DFT results

Ca4IBr7 [Cm] | GLLB-SC | calculated VBM–CBM gap: 7.3 eV
triclinic SnGe2SiO8 [P-1] | HSE06@PBE | calculated VBM–CBM gap: 3.7 eV
Sc3In3Ga2BAl3N12 [P3] | DFT-LDA | calculated VBM–CBM gap: 1.3 eV
hexagonal SiGeO4 [P63mc] | DFT (PBE) | calculated VBM–CBM gap: 4.3 eV
InAlPAs [R3m], (11-20) surface, 6.2 Å film | HSE06 hybrid DFT | calculated VBM–CBM gap: 1.1 eV
tetragonal Ag2HgSiTe4 [I-42m] | rev-vdW-DF2 | calculated VBM–CBM gap: 0.0 eV
tetragonal Al2Cl5F [I4/mmm] | DFT (PBEsol) | calculated VBM–CBM gap: 0.8 eV
Zn2SeTe [P3m1] | DFT-LDA | calculated VBM–CBM gap: 0.4 eV; vs lab value: ZnSe0.5Te0.5 (alloy, F-43m): band gap 2.3 eV
willemite-II silicon nitride | DFT (PBE) | calculated VBM–CBM gap: 4.0 eV; vs lab value: Si3N4 (amorphous): band gap 5.0 eV (approximate value)
CoNi2Al3 [Cmmm], (100) surface, 8.1 Å film | DFT (PBEsol) | calculated VBM–CBM gap: 0.0 eV
tetragonal BPS4 (boron thiophosphate) [I-4], (100) slab, 10.6-Å-thick slab | PBE0@PBE | calculated VBM–CBM gap: 3.9 eV; vs lab value: bulk BPS4 (alloy, Ibam): band gap 3.3 eV (UV-vis-NIR spectroscopy)
Zr3Si2, (100) film, about 11 Å thick | WC | calculated VBM–CBM gap: 0.0 eV